Calculated properties

Calculations on Sc2Co2In [P4/mbm] with r2SCAN meta-GGA (remark: the magnetic order is undecided) yield a site magnetic moment (max.) of 1.45 Bohr magnetons, a volume magnetization μ0M of 0.25 T, a magnitude of the spin polarization at the Fermi level of 41 % and an energy change from FM to the most stable non-FM ordering of 4 meV per magnetic atom.

Calculations on Pr2Ti2O5S2 [I4/mmm, #139] with r2SCAN meta-GGA (remark: without LO-TO splitting) yield a highest optical phonon frequency at Γ of 889 cm-1.

With HSE06 hybrid DFT, we obtain for Na2AgSb [R3m] a calculated smallest direct band-gap energy Eg,dir of 0.27 eV.

With HSE06 hybrid DFT, we obtain for K2TiSi3O9 [P63/m, #176] a calculated smallest direct band-gap energy Eg,dir of 5.20 eV, a ρ of 2.95 g/cc and an energy above the lowest-energy combination of other phases of -21 meV atom⁻¹.

Calculations on KCo2As2 [I4/mmm, #139] with r2SCAN meta-GGA yield a ΔEf of -0.37 eV/atom.

Calculations on AlBiPo [R-3m, #166] with r²SCAN+rVV10 yield a ΔEf of -0.11 eV/atom.

Calculations on PrN2 [I4/mmm] with r2SCAN meta-GGA (remark: 4f levels left out) yield a calculated energy band gap of 0.00 eV.

Calculations on CdZnS2 [I-42d] with r2SCAN meta-GGA yield a ρ of 4.51 g/cc, an energy above the lowest-energy combination of other phases of 8 meV atom⁻¹ and an energy of cohesion of 3.00 eV/atom.

With HSE06 hybrid DFT, we obtain for ScGaS3 [Pmn21, #31] a calculated smallest direct band-gap energy Eg,dir of 2.71 eV.

With r²SCAN+rVV10, we obtain for NbSe2I2 [C2/m] a calculated EP at the smallest direct gap of 0.00 eV and a calculated absorption onset offset E_onset − Eg of 0.19 eV.

With r2SCAN meta-GGA, we obtain for LiPt6Sb [Fm-3m] a magnetization M of 0.00 μ_B/atom.

With r2SCAN meta-GGA, we obtain for thallium indium ditelluride (TlInTe2) [Fd-3m, #227] a ΔEf of -0.39 eV/atom.

With r²SCAN with spin-orbit coupling, we obtain for SrCaZnBiAs [Cmc21, #36] a Rashba parameter at the conduction band minimum (r2SCAN) of 2.15 eV Å, a proportion of conduction band edge spin polarization along one axis, r2SCAN meta-GGA of 99 %, an overall single-axis fraction of the CBM spin texture (r2SCAN) of 97 % and a valley splitting at the valence band maximum (r2SCAN) of 0.000 meV.

With r2SCAN meta-GGA, we obtain for MoRu [Pmma, #51] a ΔEf of 0.08 eV/atom.

With r2SCAN meta-GGA, we obtain for Ba2SiAs4 [I-42d] a V/N of 29.1 Å3/atom.

Calculations on CdVO2(PO4) [P1] with r2SCAN meta-GGA yield a ρ of 4.54 g/cc, an energy above the lowest-energy combination of other phases of 110 meV atom⁻¹ and an energy of cohesion of 5.06 eV/atom.

With r2SCAN meta-GGA, we obtain for TaRuSi [Pnma] a ΔEf of -0.71 eV/atom.

With vdW-DF3-opt2, we obtain for KNaAu2Te2 [Ibam, #72] a ΔEf of -0.53 eV/atom.

With HSE06 hybrid DFT, we obtain for YHI2 [P3m1] a calculated energy band gap of 2.41 eV.

With r2SCAN meta-GGA, we obtain for CdSb2O4 [C2/m, #12] a high-frequency dielectric constant ε∞ (r2SCAN) of 4.86.

With HSE06+D3, we obtain for strontium nitride iodide (Sr2NI) [R-3m, #166] a magnetization M of 0.00 μ_B/atom.

Calculations on SrMn2Sb2 [P-3m1] with r2SCAN meta-GGA yield an electron effective mass for density of states calculations of 2.13 m_0, a minimum directional electron effective mass of 0.67 m_0, an electron effective mass in the heaviest direction of 1.21 m_0, an interband spacing to the next-higher band at the electron band edge of 0.90 eV, a m*_DOS,h of 0.84 m_0 and a smallest principal effective mass of holes of 0.32 m_0.

With r²SCAN+rVV10, we obtain for NbSCl2 [C2, #5] a V/N of 23.3 Å3/atom.

Calculations on CaZn [Pm-3m] with DFT-LDA yield a V/N of 22.2 Å3/atom.

Calculations on NaCa4Al3O9 [R-3, #148] with HSE06 hybrid DFT yield a calculated energy band gap of 4.56 eV.

Calculations on YGaSb2O8 [P2/c, #13] with HSE06 hybrid DFT yield a V/N of 11.5 Å3/atom.

Calculations on Cs2PdI2Br4 [I4/mmm, #139] (element: Cs) with harmonic phonons (PBEsol, with r²SCAN's Born charges) yield a PBEsol frequency of the lowest zone-center optical mode (imaginary shown as negative) of 24 cm-1, a PBEsol wavenumber of the highest mode at q = 0 with no LO-TO correction of 257 cm-1, a minimum phonon wavenumber over wave vectors that double the unit cell (DFT-PBEsol, negative when imaginary) of 12 cm-1, a PBEsol frequency of the most unstable phonon mode (negative, or 0 if no mode is unstable) of 0 cm-1, a highest phonon frequency calculated with PBEsol of 262 cm-1 and a mean vibrational frequency calculated with the PBEsol functional of 85 cm-1.

Calculations on cobalt diphosphide (CoP2) [P21/c, #14] with PBEsol, of the electrons alone, at long wavelengths yield an index of refraction of 4.835 and a birefringence of 0.126.

Calculations on Li2ZnI4 [I-42m] with r²SCAN+rVV10 yield a V/N of 34.2 Å3/atom. Measurements on Li2ZnI4 (Pnma) find a volume of 31.79 Å³/atom (diffraction).

With r2SCAN meta-GGA, we obtain for Fe2RuIr [I4/mmm, #139] an rms Fermi velocity of 4.32 10⁵ m/s.

Calculations on YCo2SnC [Cmcm, #63] with r2SCAN meta-GGA yield a ΔEf of -0.26 eV/atom.

With r2SCAN meta-GGA, we obtain for EuNbO3 [Pm-3m, #221] a ρ of 7.42 g/cc, an energy above the lowest-energy combination of other phases of 35 meV atom⁻¹, an energy of cohesion of 6.47 eV/atom and a density of states at the Fermi level of 0.28 per eV per atom.